Calculated properties

When a neutral aluminum-site vacancy (next to 1 As and 3 P) in InAl2P2As (P3m1) (calculated in a cell of 24 atoms) is calculated with r2SCANh (remark: doubtful: the moment doesn't fit the electron count, so bands are partly filled on this k-mesh), the calculated widest gap near the Fermi level is 1.158 eV, the calculated gap between filled and empty levels is 0.000 eV, the net spin moment of the cell is 1.5 μB and the largest spin moment on one atom is 0.242 μB. When a 2D sheet of Si2Ge2H (Cl substituted for the outermost H atoms) is calculated with r²SCAN, the calculated band gap is 0.74 eV. When a sheet of MgHgI4 (P21/m) (1 layer) is calculated with HSE06@PBE, the electron affinity is 3.85 eV. We ran LDA on ordered Cd0.5Zn0.5Se (P3m1) and found that its calculated band gap is 0.61 eV. In experiments on Cd0.5Zn0.5Se (alloy, F-43m), the band gap is 2.1 eV (experimental value quoted from Adachi's 2009 compilation). When tetrataenite (NiFe) is calculated with PBEsol, the density of states within about 0.4 eV of the Fermi level is 0.788 states/eV per atom, the spin polarisation near the Fermi level is -31.33 % and the largest spin moment on one atom is 2.564 μB. As measured, NiFe (alloy, Fm-3m) has an ordered moment of 2.6 μB (for Fe, neutron diffuse scattering). When a neutral Al vacancy in V6AlSb (Pm-3) (32-atom cell) is calculated with PBE, the mean outward shift of the defect site's first shell of neighbours is -0.018 Å and the largest shift of a host atom is 0.033 Å. We ran HSE06@PBE on a 2D sheet of ordered CdI1.5Cl0.5 (R-3m) (1L nanosheet) and found that its ionization energy is 6.89 eV. We ran PBEsol on the (110) face of rock-salt LiCl (Fm-3m) (16.1 Å thick film) and found that its calculated band gap is 5.20 eV. When bulk LiCl (Fm-3m) is measured, the band gap is 9.4 eV. We ran r²SCAN on the (100) surface of ZrOSe (P4/nmm) (5.5 Å film) and found that its surface energy is 1.05 J/m2. When a neutral selenium-on-sulfur antisite in NbWSSe3 (P3m1) (24-atom simulation cell, with respect to the elemental phases) is calculated with PBE (remark: doubtful: it includes the strain energy of another functional's geometry), the defect formation energy is 0.50 eV. We ran PBE on a neutral copper-site vacancy in CuSn3O4 (Pmm2) (32-atom simulation cell, with respect to the elemental phases) (remark: doubtful: it includes the strain energy of another functional's geometry) and found that its defect formation energy is 0.85 eV. We ran PBEsol on the (010) face of Ca2CuO3 (Immm) (7.6 Å thick film) and found that its ionization energy is 4.09 eV. When ordered LiGa0.5Al0.5O2 (C2/m) is calculated with SevenNet-0 (machine-learned potential), the shear modulus (Hill average) is 69.73 GPa, the Young's modulus (Hill average) is 176.7 GPa, the Poisson's ratio (Hill average) is 0.267, the longitudinal speed of sound in a polycrystal is 7.275 km/s, the transverse speed of sound in a polycrystal is 4.102 km/s and the elastic Debye temperature is 659.4 K. We ran r²SCAN on the (11-20) face of SrAlGe (P-6m2) (6.4 Å thick film) (remark: doubtful) and found that its work function is 3.52 eV. When the (11-20) face of Ni2GaAl2 (P3m1) (4.0 Å thick film) is calculated with PBEsol, the surface energy is 1.76 J/m2. We ran PBEsol on ordered In0.5Al0.5As0.75Sb0.25 (Pm) and found that its volume is 26.7 Å³/atom.